First-principles data

HSE06+D3(BJ) predicts that Nb₂Se₃Te (No. 187) has a density of states within about 0.4 eV of the Fermi level of 0.660 states/eV per atom, a shear modulus (Hill average) of 22.15 GPa, a Young's modulus (Hill average) of 58.95 GPa, an elastic constant C11 of 125.5 GPa, an elastic constant C12 of 76.41 GPa and an elastic constant C13 of 19.97 GPa.
rigid-ion Morse (force field) gives cubic CaSiO3 perovskite (Pm-3m) (+1% uniaxial strain along [001]) a volume of 9.7 Å³ per atom. In the lab, unstrained CaSiO3 (P-1) shows a volume of 13.26 Å³/atom (diffraction).
TASK predicts that CrRb₃O₃F₃ (No. 146) has a mean electron mass of 5.26 electron masses.
optB88-vdW gives BaGeN₂ (No. 129) a density of states within about 0.2 eV of the Fermi level of 0.371 states/eV per atom.
r²SCAN predicts that Ag2ZnGeS4 (I-42m) has a mean electron mass of 0.18 electron masses.
PET-OMAD-S (machine-learned potential) gives InGaAl2P4 (Amm2) (+0.5% biaxial strain in the (001) plane) an energy relative to the unstrained cell of 0.352 meV/atom and a mean in-plane stress, positive in tension of 0.523 GPa.
r2SCAN+D3(BJ)-ATM predicts that SrCuGe (P63/mmc) (+1.6% biaxial strain in the (11-20) plane, other dimensions held) has a density of states within about 0.2 eV of the Fermi level of 0.713 states/eV per atom, an energy relative to the unstrained cell of 4.753 meV/atom and a mean in-plane stress, positive in tension of 1.994 GPa.
HSE12s+SOC predicts that As₃AlN₃Sb (No. 8) has a volume of 16.3 Å³ per atom.
GGA-PBEsol predicts that intermetallic La₂InGa₃Al₄ (No. 38) (ε_[001] = +1.6%, uniaxial) has a lowest optical phonon at the zone centre (negative if imaginary) of 69.30 cm⁻¹.
PET-MAD-S 1.6 (machine-learned potential) predicts that Ba₂AgP (barium silver phosphide) (No. 166) (remark: without LO-TO splitting) has a top optical phonon of 200 cm⁻¹.
SCAN gives Cu3S2 (R32) (remark: doubtful: the average over energy may be far from the value at the Fermi level itself, and can even change the other way) a density of states within about 0.2 eV of the Fermi level of 0.990 states/eV per atom.
B3LYP predicts that WO3 (P-421m) (-1.5% biaxial strain in the (001) plane) has a lowest optical phonon at the zone centre (negative if imaginary) of -68.11 cm⁻¹.
mBEEF predicts that Ca₂SnP₂ (calcium tin phosphide) (No. 36) has a mean electron mass of 3.69 electron masses.
HSE gives MgGe₅ (magnesium germanide) (No. 189) a volume of 18.8 Å³ per atom.
HSE gives Mn2GeSe4 (Cmmm) (on the lattice of Mn2SnSe4) (remark: doubtful) a computed smallest direct gap of 0.943 eV.
MACE-MPA-0 (machine-learned potential) predicts that PbCdSn₂Se₄ (lead cadmium tin selenide) (No. 47) has a lowest optical phonon at the zone centre (negative if imaginary) of -35.06 cm⁻¹.